The Zn_Mg defect in AlInMgO4 in R3m, no. 160 (1 in every 4 substituted) was studied in DFT-PBE, where its a-axis lattice constant equals 3.310 Å, its c-axis lattice parameter equals 25.55 Å, its avg. dopant–NN distance (4 neighbors) equals 1.998 Å and its ΔV/V (per-atom volumes) equals 0.244 %.
CdGeHfO6Zn in R3, no. 146 was studied in MACE-MPA-0+D3(BJ) (machine-learned potential), where its formation energy per atom equals -2.21 eV atom⁻¹.
α-molybdenum disilicide in I4/mmm, no. 139 was studied in DFT-PBE, where its a-axis lattice constant equals 3.219 Å and its c-axis lattice parameter equals 7.880 Å. In the lab, MoSi2 (I4/mmm) shows a = 3.2, c = 7.88 Å (tetragonal).
Within rev-vdW-DF2, a free-standing 2D crystal of ordered GeS0.5Se0.5 in Pmc2_1, no. 26 (4-layer) is found to have a mh* (harmonic average over directions) of 0.411 m_e.
Within DFT-PBEsol, the neutral Vac_N defect (site 2 of 3) in AlGa2N3 in Cmc2_1, no. 36 (24 atoms per supercell) is found to have a mean outward NN displacement Δr around the defect of -0.064 Å and a greatest distance moved by any host atom of 0.086 Å.
Within HSEsol, a free-standing 2D crystal of MoSTe in R3m, no. 160 (2-layer) (remark: doubtful) is found to have a conduction band minimum below the vacuum level of 3.28 eV.
Within DFT-PBE, the neutral Al_Cu defect in AlCuNi in Imm2, no. 44 (27 atoms per supercell) is found to have a D(E) averaged from about 0.4 eV below to about 0.4 eV above EF of 0.428 states/eV per atom.
Within DFT-PBEsol, BaBiSr in Imm2, no. 44 is found to have a lowest optical phonon frequency at Γ (imaginary shown as negative) of 39.63 1/cm.
Zn substituting for Al (site 2 of 3) in GaAlN2 in P3m1 (8.33% Zn) was studied in DFT-r2SCAN (remark: doubtful: the moment doesn't fit the electron count, so bands are partly filled on this k-mesh), where its calculated maximum bandgap in the neighbourhood of the Fermi energy equals 2.669 eV and its calculated HOMO-LUMO gap equals 0.000 eV.
Within DFT-PBE, CdPbSSe in R3m, no. 160 is found to have a mh* (harmonic average over directions) of 0.309 m_e.
Within DFT-r2SCAN, CNTiZr in P4/mmm, no. 123 is found to have an a-axis lattice constant of 3.206 Å and a c-axis lattice parameter of 4.435 Å.
La2O6S(001) surface in C2/c, no. 15 (11.9 Å thick film) was studied in MACE-MPA-0 (machine-learned potential), where its surface energy γ equals 0.89 J m⁻².
A free-standing 2D crystal of HfSe3SnTe in Cm, no. 8 (2-layer) was studied in DFT (LDA) (remark: doubtful), where its electron work function equals 5.66 eV.
Ta5NbN3 in Cm was studied in DFT-PBEsol (remark: doubtful: it includes the strain energy of another functional's geometry), where its formation energy per atom equals -1.07 eV atom⁻¹.
Within SevenNet-0 (machine-learned potential), scheelite lanthanum niobate(001) surface (5.7 Å thick film) is found to have a surface energy γ of 0.61 J m⁻².
ordered ZrSi0.5Ge0.5(010) surface in P2_1/m, no. 11 (5.8 Å thick film) was studied in DFT-PBE, where its electron work function equals 3.73 eV.
cubic barium stannate in Pm-3m, no. 221 was studied in PBE0@PBE, where its calculated band gap Eg equals 3.31 eV. In the lab, it shows a band gap of 3.0 eV (perovskite, approximate).
B20 GeRu(001) surface (4.8 Å thick film) was studied in DFT-PBE, where its surface energy γ equals 1.26 J m⁻².
Within DFT-PBE, the neutral Vac_As defect in ordered InSb0.75As0.25 in P-43m, no. 215 (vs. pure elements, 32 atoms/cell) (remark: doubtful: it includes the strain energy of another functional's geometry) is found to have a formation enthalpy of 2.18 eV.
Within DFT-PBEsol, a free-standing 2D crystal of SSeZr (remark: doubtful) is found to have an E_vac − E_VBM of 5.75 eV.
Within r2SCAN+D3(BJ), a free-standing 2D crystal of PtSe3TeTi in Pm, no. 6 (2-layer) (remark: doubtful) is found to have an E_vac − E_VBM of 5.03 eV.
Within DFT-PBE, ordered Ti0.5Zr0.5C(110) surface in P4/mmm, no. 123 (11.4 Å thick film) is found to have an average distance from each atom to its closest neighbor of 2.211 Å, a film thickness t from the outermost nuclear positions of 9.179 Å and a separation of the closest pair of atoms of 2.084 Å.
Within DFT-PBEsol, the Sb_As defect in zinc-blende boron arsenide (1 in every 16 substituted) is found to have an a-axis lattice constant of 4.807 Å, an avg. dopant–NN distance (4 neighbors) of 2.210 Å and a ΔV/V (per-atom volumes) of 1.847 %.
Within DFT (LDA), cubic magnesium stannide(110) surface (9.5 Å thick film) (remark: doubtful: it includes the strain energy of another functional's geometry) is found to have a surface energy γ of 0.69 J m⁻².
Within r2SCAN+D3(BJ), P substituting for Se (site 2 of 3) in TaMoSSe3 in P3m1 (16.7% P) is found to have an a-axis lattice constant of 3.344 Å, a c-axis lattice parameter of 12.62 Å, an avg. dopant–NN distance (3 neighbors) of 2.442 Å and a ΔV/V (per-atom volumes) of -1.245 %.
Within DFT-PBE, Mg4ZnO5 in Immm (remark: doubtful) is found to have a mh* (harmonic average over directions) of 2.268 m_e.
Within HSE06@PBE, the (11-20) surface of MgGeN2 in P3m1 (4.9 Å film) is found to have a conduction band minimum below the vacuum level of 4.23 eV.
Within LDA (VWN), C2Hf3N(001) surface in I4/mmm, no. 139 (6.9 Å thick film) is found to have a D(E) averaged from about 0.2 eV below to about 0.2 eV above EF of 0.214 states/eV per atom.
Within PBE+rVV10L, the Y_Mg defect in MgO3Zn2 in I-4m2, no. 119 (-2.4% biaxial strain in the (001) plane, 1/5 doping) (remark: doubtful: it includes the strain energy of another functional's geometry) is found to have a substitutional energy of -0.45 eV.
GeLiO5Ta in Pnma, no. 62 was studied in PBE0, where its calculated band gap Eg equals 6.28 eV.
Within HSE06@PBE, monoclinic ZrO2 in P21/c is found to have a calculated maximum bandgap in the neighbourhood of the Fermi energy of 5.552 eV and a calculated HOMO-LUMO gap of 5.552 eV. When ZrO2 (P21/c) is measured, the band gap is 5.5 eV.
The Ti_Nb defect in NbO5Ta in Pm, no. 6 (1 in every 4 substituted) was studied in DFT-PBE, where its substitutional energy equals 0.97 eV.